Simulation summary

Ca5Ge3H (I4/mcm), +4.5% shear strain between [100] and [001] / DFT-PBE / E_strain 4.538 meV atom⁻¹ / τ_shear 1.389 GPa
K2TaNbO6 (Pm) / DFT-PBEsol / length of lattice vector a 4.004 Å / lattice parameter b 3.976 Å / c 7.999 Å / density ρ 5.843 g cm⁻³ / average nearest-neighbor distance 2.100 Å / conventional-cell β 90.07 deg
TaGe (F-43m) / DFT-PBEsol / electronic density of states near the Fermi level (within about 0.2 eV) 0.818 states/eV per atom / average Fermi velocity 3.876 10⁵ m/s / elastic constant C11 103.5 GPa / elastic constant C12 93.43 GPa / elastic constant C44 -15.99 GPa
grattarolaite (Fe₃PO₇), -0.75% biaxial strain in the (0001) plane / PET-OMat-S (machine-learned potential) (remark: not the ground state) / minimum optical phonon frequency ω_min at the Γ point (imaginary modes negative) 21.64 cm-1
β-germanium nitride, -3.6% biaxial strain in the (0001) plane, other dimensions held / DFT-PBEsol / average nearest-neighbor distance 1.796 Å / smallest first-neighbour distance of nitrogen 1.789 Å / longest N–neighbour distance in the first coordination sphere 1.811 Å
SnZrSr₂O₆ (P4/mmm) / DFT (r2SCAN) (remark: doubtful: it includes the strain energy of another functional's geometry) / formation energy from the elements -3.05 eV/atom
hafnium silicate (Cmmm), -1% biaxial strain in the (001) plane / GW (G0W0 from PBE) / computed bandgap 3.83 eV [measured: unstrained HfSiO4 (amorphous): band gap = 6.0 eV]
rock-salt hafnium nitride / DFT-PBE / volume 11.7 Å3/atom [measured: volume = 11.53 Å³/atom (diffraction)]